Computed values

According to r²SCAN+rVV10, actinium copper iodide (Ac2Cu2I) in P-6m2, No. 187 has a theoretical Eg of 0.0 eV.
At the DFT-r2SCAN level, AgBr in F-43m shows a theoretical Eg of 1.5 eV. Measurements on AgBr (Fm-3m) find a band gap of 2.8 eV (probably from optical gap).
At the DFT-r2SCAN level, strontium aluminum selenide (SrAl2Se4) in Cccm, No. 66 shows a total magnetic moment per atom of 0.0 μB/atom.
According to r²SCAN+rVV10, InSiTe3 in P-31m, No. 162 has a lowest optical phonon frequency at Γ of 38 cm-1 and a max. Gamma-point phonon frequency (incl. LO/TO splitting) of 488 cm-1.
At the DFT-PBE level, Mg4Cd2In2Te in I4/mmm shows a total magnetic moment per atom of 0.0 μB/atom.
According to DFT-r2SCAN, Ca3SbAs in R-3, No. 148 has a total magnetic moment per atom of 0.0 μB/atom.
At the DFT-HSE06 level, zirconium nickel germanide (ZrNiGe) in Pnma, No. 62 shows a mass density of 7.97 g/cc.
At the phonons alone in PBEsol, at 300 K level, lanthanum boride (LaB6) in Pm-3m, No. 221 shows an electron mean free path at 300 K of 24.4 nm.
At the DFT-HSE06 level, thallium strontium fluoride (Tl2SrF4) in I4/mmm, No. 139 shows a theoretical minimum direct energy gap of 5.12 eV, a mass density of 6.14 g/cc and an energy relative to competing phases of 1 meV per atom.
According to DFT-r2SCAN, barium palladium hydride (BaPdH2) in P42/mmc, No. 131 has a mean atomic volume of 15 Å^3/atom.
According to DFT-PBE, tantalum ruthenium rhodium boride (Ta3Ru4Rh2B6) in P1, No. 1 has a formation enthalpy of -0.5 eV/atom.
At the r²SCAN+rVV10 level, yttrium bismuth bromide (YBiBr6) in R3, No. 146 shows a theoretical Eg of 4.0 eV.
At the DFT-PBE level, Nb6V7 in R-3m shows a mass density of 7.36 g/cc, an energy relative to competing phases of 28 meV per atom, a cohesion energy of 6.14 eV/atom and a N(EF) of 1.27 per eV per atom.
According to a model fitted to full electron-phonon transport (PBEsol, on bands fitted to HSE06's), rubidium thallium oxide (RbTlO2) in R-3m, No. 166 (carriers: electrons) has an optimal orientation-averaged n-type S²σ from a model fitted to full e-ph matrix elements of 3.4 μW/(cm K²).
At the DFT-r2SCAN level, magnesium zinc thorium nitride (MgZnTh2N4) in Pmma, No. 51 shows a mass density of 9.02 g/cc and a cohesion energy of 5.51 eV/atom.
According to r²SCAN+rVV10, PbGe5Te6 in P3m1 has a mass density of 6.29 g/cc, an energy relative to competing phases of 52 meV per atom, a cohesion energy of 3.29 eV/atom and a N(EF) of 0.11 per eV per atom.
According to r²SCAN+rVV10, RbBrF2 in C2/m, No. 12 has a mass density of 3.94 g/cc, an energy relative to competing phases of -23 meV per atom and a cohesion energy of 2.92 eV/atom.
According to DFT-r2SCAN, Sb3O3(BO3) in P63/m has a total magnetic moment per atom of 0.0 μB/atom.
According to r²SCAN+rVV10, NaAlSiO4 in P1, No. 1 has a mean atomic volume of 13 Å^3/atom. In experiments on NaAlSiO4 (P32), the volume is 13.44 Å³/atom (300 K, diffraction).
At the DFT-r2SCAN level, NiAsP in P213, No. 198 shows a mean interband contribution to Im ε between 800 and 2500 nm of 19.2, a mean absorption cross section per unit volume of a small sphere in water at wavelengths from 700 to 1350 nm of 1.9 μm² per μm³ and a mean absorption cross section per unit volume of a small sphere in water at wavelengths from 400 to 700 nm of 6.8 μm² per μm³.
According to DFT-r2SCAN, tungsten iron phosphide (WFeP2) in P63/mmc, No. 194 (without spin polarization) has a formation enthalpy of -0.4 eV/atom.
According to DFT-r2SCAN, rubidium potassium telluride (RbK3Te4) in P-6m2, No. 187 has a theoretical Eg of 0.5 eV.
At the DFT-r2SCAN level, sodium tin nitride (NaSnN) in P63mc, No. 186 shows an electron density-of-states effective mass of 0.22 m_e, an effective electron mass mn* in the direction of lowest mass of 0.22 m_e, a maximum directional electron effective mass of 0.24 m_e, a vertical energy gap from the conduction band edge to the next band up of 1.47 eV, a valence-band DOS effective mass of 6.90 m_e and an effective hole mass mh* along the direction of smallest mass of 0.53 m_e.
According to DFT-r2SCAN, RuSbS in P21/c has a mass density of 7.63 g/cc, an energy relative to competing phases of -40 meV per atom and a cohesion energy of 4.47 eV/atom. As measured, it has a density of 7.76 g/cm³ (arsenopyrite type, 298 K, X-ray density).
At the G0W0 from r²SCAN level, KNaO in P4/nmm shows a theoretical lowest direct G₀W₀ quasiparticle gap including SOC of 4.91 eV and a smallest vertical gap minus band gap by single-shot GW including spin-orbit effects of 0.11 eV.
At the DFT-r2SCAN level, K3WO3(PO4) in C2/m shows a mean atomic volume of 15 Å^3/atom.
At the DD-r²SCANH with spin-orbit coupling level, Sr2ZnTeO6 in C2/m, No. 12 shows a DD-r2SCANH minimum direct gap minus fundamental gap of 0.00 eV.
According to DFT-r2SCAN, lithium silver selenide (LiAgSe) in P4/nmm, No. 129 has a static relative permittivity εs entering the polaron model of 15.9.
At the HSE06, intrinsic part, bands filled at 300 K level, BaAg2Bi2 in P4/nmm shows a spin Hall conductivity (HSE06) of 453 ħ/e S/cm and an unconventional spin Hall conductivity (HSE06, spin polarisation along the spin flow) of 56 ħ/e S/cm.
According to DFT-r2SCAN, GdCo2NiB2 in Cmmm (remark: the magnetic order is undecided) has a total magnetic moment per atom of 1.2 μB/atom.
According to DFT-r2SCAN, thorium rhodium boride (ThRh2B2) in I4/mmm, No. 139 has a r2SCAN resistivity of a square wire of width 8 nm at 300 K of 14.4 μΩ-cm.
At the DFT-r2SCAN level, scandium beryllium carbide (ScBeC) in P63/mmc, No. 194 shows a formation enthalpy of -0.5 eV/atom.